Simulation summary

hexagonal Ge$_{17}$N$_{18}$RhZr$_{36}$ (P$\bar{6}$m2) was studied in r2SCAN, where its magnetic moment per atom equals 0.00 μ_B/atom. Within r2SCAN+U, tetragonal MnO$_7$Sr$_3$Ti (I4mm) is found to have a B$_0$ of 153 GPa. Within HSE06+D3, orthorhombic CdKNdTe$_3$ (Cmcm) is found to have a formation energy per atom of -1.24 eV/atom. Within r2SCAN, orthorhombic NNb$_3$Si (Cmcm) is found to have a formation energy per atom of -0.93 eV/atom. Within r2SCAN, orthorhombic CuScSi (Pnma) is found to have a formation energy per atom of -0.69 eV/atom. Within r2SCAN, trigonal Ga$_2$OTi$_6$ (P$\bar{3}$m1) is found to have a γ (most stable face and termination) of 1.70 J/m2 and a work function ϕ of the energetically favoured termination of the easiest-to-form crystal face of 4.40 eV. monoclinic Al$_7$La$_{24}$O$_{48}$Rh (Cm) was studied in HSE06, where its cell volume per atom equals 15.6 Å³/atom. Within PBEsol, the (10-17) surface of La2N (R-3m) is found to have a work function φ of 2.64 eV. Within r2SCAN, tetragonal Nb$_4$W$_5$ (I4/mmm) is found to have a formation energy per atom of -0.04 eV/atom. Within r2SCAN+rVV10, tetragonal AgGaMg$_2$Se$_4$ (I$\bar{4}$2m) is found to have an elastic shear modulus of 17 GPa and a modulus of elasticity of 46 GPa. Within r2SCAN, monoclinic B$_2$Ni$_5$ (C2/c) is found to have a formation energy per atom of -0.26 eV/atom. Within r2SCAN, against HSE06's band edges, Mn at the Si position in monoclinic Ag$_2$CdS$_2$Se$_2$Si (C2) is found to have a donor ionisation energy (E$_C$ − E$_D$) of 1.35 eV, an energy of the defect's acceptor level (E$_{VBM}$ = 0) of 0.83 eV and a trap depth of the deepest defect level, relative to the nearest band edge of 0.83 eV. orthorhombic Ir$_2$Te$_2$Y$_5$ (Cmce) was studied in r2SCAN+rVV10, where its formation energy per atom equals -1.18 eV/atom. Within r2SCAN+rVV10, the monoclinic Al$_2$GaN$_3$ (1 0 1) surface (Cm) is found to have an electron affinity (semilocal DFT) of 2.13 eV and an ionization potential (semilocal DFT) of 6.18 eV. rock-salt CaO (Fm-3m) was studied in r2SCAN0, where its cell volume per atom equals 13.7 Å³/atom. In the lab, it shows a volume of 13.92 Å³/atom (300 K, diffraction). Within r2SCAN, monoclinic Ag$_3$Pd$_4$ (C2/m) is found to have a ρ$_{calc}$ of 11.21 g cm⁻³, an energy relative to the most stable decomposition products of 4 meV atom⁻¹, an E$_{coh}$ per atom of 3.63 eV/atom and a DOS at the Fermi level of 0.67 per eV per atom. Na in an interstitial position in bixbyite indium oxide (Ia$\bar{3}$) was studied in the study of a defect (r2SCAN, against HSE06's band edges), where its defect formation energy for a midgap Fermi level, minimized over the allowed atomic chemical potentials equals 0.35 eV and its midgap interstitial formation energy E$_{form}$ relative to the elemental phase equals -1.01 eV. Within r2SCAN, orthorhombic CaNi$_4$O$_6$ (Cmcm) is found to have a highest magnetic moment on any atom of 1.57 μB, a μ$_{0M}$ of 0.00 T, an absolute DOS spin polarization at E$_F$ of 0.00 % and an energy change from FM to the most stable non-FM ordering of -28 meV per magnetic atom. Within HSE06 (on a learned potential's structures, which DFT didn't relax again where its forces were small, with any size correction from that potential's own relaxations, and in HSE06's lattice), rhombohedral AlGa$_3$O$_6$ (R$\bar{3}$) (remark: here with no correction for the supercell's size) is found to have an E$_m$(V_O) along the lowest-barrier path (HSE06) of 1.38 eV. Within r2SCAN+rVV10, trigonal AgPo$_2$Sc (P3m1) is found to have a formation energy per atom of -0.60 eV/atom. tetragonal Cl$_4$MnTl$_2$ (I4/mmm) was studied in r2SCAN+rVV10, where its elastic shear modulus equals 7 GPa and its modulus of elasticity equals 20 GPa. tetragonal Rh$_4$Ta$_{11}$ (P4$_2$/mnm) was studied in r2SCAN, where its elastic shear modulus equals 99 GPa and its modulus of elasticity equals 261 GPa. Y4ScN5 (I4/m) was studied in r2SCAN, where its B$_0$ equals 175 GPa. The (0001) surface of CuGeAsTe (R3m) was studied in RPBE (remark: on the As side of (0001), C nearest to Ge, O to As), where its activation barrier E$_a$ for dissociating gaseous CO$_2$ on the surface, calculated with the RPBE functional equals 2.513 eV and its RPBE energy of the CO$_2$ dissociation transition state relative to the gas-phase molecule and clean surface equals 2.51 eV. Within an optimally tuned hybrid (PBE-based), SrB4O7 (Pmn21) is found to have a tuned short-range exact-exchange mixing parameter of 35.5 % and a ⟨r²⟩ − ⟨r⟩² of the Wannier function used for tuning of 0.86 Å². monoclinic Cd$_{16}$Hg$_{15}$O$_{32}$Pb (C2/m) was studied in G0W0 with spin-orbit coupling, where its computed bandgap equals 1.63 eV. Within RPBE, the (11-21) surface of TbIrSn (P-62m) is found to have an E$_{ad}$ of H using RPBE of -0.56 eV, a CO adsorption energy (RPBE) of -1.72 eV and a ΔE_H* − ΔE_CO* from RPBE of 1.16 eV. Within r2SCAN+rVV10, rhombohedral AlAsGaP (R3m) is found to have a B$_0$ of 84 GPa. A (0 0 1)-oriented surface of monoclinic lithium nickel oxide (LiNiO$_2$) (C2/m) was studied in r2SCAN+U+rVV10, where its ionization potential equals 2.98 eV. Hf2TiN (P63/mmc) was studied in r2SCAN+rVV10 (remark: the magnetic order is undecided), where its highest magnetic moment on any atom equals 0.17 μB, its μ$_{0M}$ equals 0.00 T, its absolute DOS spin polarization at E$_F$ equals 0.00 % and its energy change from FM to the most stable non-FM ordering equals -0.5 meV per magnetic atom. orthorhombic Ge$_4$V$_5$ (P2$_1$2$_1$2$_1$) was studied in r2SCAN, where its cell volume per atom equals 14.7 Å³/atom. Within the study of adsorption in BEEF-vdW (on RPBE's structures), the tetragonal AlW$_2$ (1 1 0) surface (I4/mmm) (slab: large) is found to have a BEEF-vdW error estimate for E$_{ads}$(H) of 0.06 eV.